{"compound": "Cu2Al2S3O", "space_group": "Pm", "method": "LDA+U", "m_e* [mₑ]": 0.30}
{"compound": "Bi2OS2", "space_group": "P4/nmm", "system": "+3% biaxial strain in the (001) plane", "method": "r²SCAN+D3(BJ)", "lowest ω_opt(Γ) (< 0 if imaginary) [cm-1]": -88.00}
{"compound": "NiAs-type SnCu", "method": "r2SCAN", "atomic volume [Å3/atom]": 18.6, "experimental value": "volume 19.33 Å³/atom (diffraction)"}
{"compound": "monoclinic ordered InTeBr0.5I0.5", "space_group": "No. 8", "method": "r²SCAN+D3(BJ)", "m_e* [mₑ]": 0.47}
{"compound": "hexagonal Sc3Si", "space_group": "No. 194", "method": "HSE06", "calculated VBM–CBM gap [eV]": 0.00}
{"compound": "Hf2RuNi", "space_group": "P4/mmm", "method": "PBEsol", "Θ_D (elastic) [K]": 303.2}
{"compound": "tetragonal Cu2FeI4", "space_group": "No. 121", "method": "PBEsol+SOC", "net magnetization [Bohr magnetons per atom]": 0.00}
{"compound": "orthorhombic Hf3TiIn", "space_group": "No. 44", "method": "HSE06", "remark": "without LO-TO splitting", "maximum zone-center phonon frequency (no LO-TO splitting) [cm-1]": 231}
{"compound": "rhombohedral V4Cr", "space_group": "No. 166", "method": "MACE-MPA-0 (machine-learned potential)", "lowest ω_opt(Γ) (< 0 if imaginary) [cm-1]": 213.3}
{"compound": "monoclinic ordered BaMg0.5Cd0.5ZnSe3", "space_group": "No. 12", "system": "(010)-plane biaxial strain: -1.6%", "method": "PBEsol", "ΔE vs. the undeformed cell [meV/atom]": 2.674, "average of the two in-plane principal stresses (tension taken as positive) [GPa]": -1.102}
{"compound": "tetragonal BiNbO4", "space_group": "No. 141", "method": "PBEsol", "remark": "doubtful: two programs disagree under PBEsol", "ΔH_f [eV atom⁻¹]": -2.11}
{"compound": "Ba4ZnCd", "space_group": "Cmmm", "system": "-4.5% biaxial strain in the (001) plane", "method": "r2SCAN", "cell length a [Å]": 5.706, "lattice parameter b [Å]": 14.69, "unit-cell parameter c [Å]": 6.118, "density ρ [g cm⁻³]": 4.708, "average nearest-neighbor distance [Å]": 3.431, "smallest first-neighbour distance of barium [Å]": 3.421}
{"compound": "rhombohedral ScZnAlO4", "space_group": "No. 160", "system": "under uniaxial strain of -3.6% in the [0001] direction, other dimensions fixed", "method": "TASK", "calculated VBM–CBM gap [eV]": 5.18}
{"compound": "alpha-CuInSe2", "method": "HSE06", "calculated VBM–CBM gap [eV]": 0.76, "experimental value": "band gap 1.03 eV"}
{"compound": "cubic Fr2KYI6", "space_group": "No. 225", "method": "PBEsol", "remark": "without LO-TO splitting", "maximum zone-center phonon frequency (no LO-TO splitting) [cm-1]": 170}
{"compound": "rhombohedral TiVC2", "space_group": "No. 166", "method": "PBEsol", "intrinsic resistivity at 300 K [micro-ohm cm]": 22.8}